Q: What does MS-PBEl give for cubic Pt in Fm-3m?
A: The atomic volume is 14.9 Å³/atom.
In experiments on it, the volume is 15.09 Å³/atom (diffraction).

Q: What does GGA-PBEsol give for orthorhombic Y3Pt4As4 in Immm?
A: The atomic volume is 19.2 Å³/atom.

Q: What does GGA-PBEsol give for InGaTe2 in I222 (at 2 GPa)?
A: The atomic volume is 26.8 Å³/atom.

Task: estimate the GGA-PBEsol result for trigonal Ba3Mn2FeO9 in P3m1 (biaxial ε∥ = +1.5%, (0001) plane).
Answer: atomic volume 12.1 Å³/atom